- α-FeP4 in No. 14: revPBE+D3 length of lattice vector a 4.537 Å, unit-cell parameter b 13.446 Å, unit cell dimension c 6.883 Å, β 101.51 °
- Fe2VSn in Fm-3m: optB88-vdW cell volume per atom 13.5 Å^3/atom; vs measured: volume = 13.23 Å³/atom (diffraction)
- FeB-type ThSi: AM05 length of lattice vector a 7.905 Å, unit-cell parameter b 4.069 Å, unit cell dimension c 5.832 Å; vs measured: a = 7.88, b = 4.15, c = 5.89 Å (diffraction, on the paper's own axes)
- CsCl-type CdTm: optB88-vdW longitudinal wave velocity vl 3.29 km s⁻¹, transverse acoustic velocity 1.72 km s⁻¹, Debye temperature TD 191 K
- BaY2ZnO5 in Pnma: HSEsol computed minimum direct band gap 4.68 eV
- rhombohedral CrSc3O6 in No. 148: r2SCAN+rVV10 (remark: without LO-TO splitting) ω_max(Γ) 703 cm⁻¹
- orthorhombic K3SbS4 in No. 36: r2SCANh highest phonon frequency as q → 0 including the nonanalytic term 397 cm⁻¹
- SnNb2O6 in C2/c: revPBE cell volume per atom 13.8 Å^3/atom; vs measured: volume = 12.87 Å³/atom (diffraction)
- cubic PdErSb in No. 216: optB88-vdW formation enthalpy -1.11 eV/atom
- PrB6 in Pm-3m: r2SCAN+D3 cell volume per atom 10.0 Å^3/atom; vs measured: volume = 10.00 Å³/atom (diffraction)
- rock-salt CaO in Fm-3m, on the r2SCAN structure: DD-r2SCANH computed minimum direct band gap 7.17 eV; vs measured: smallest direct gap = 6.88 eV (NaCl structure, 2 K, at X)
- ThS in Fm-3m: RPBE length of lattice vector a 5.747 Å; vs measured: a = 5.68 Å (rock-salt)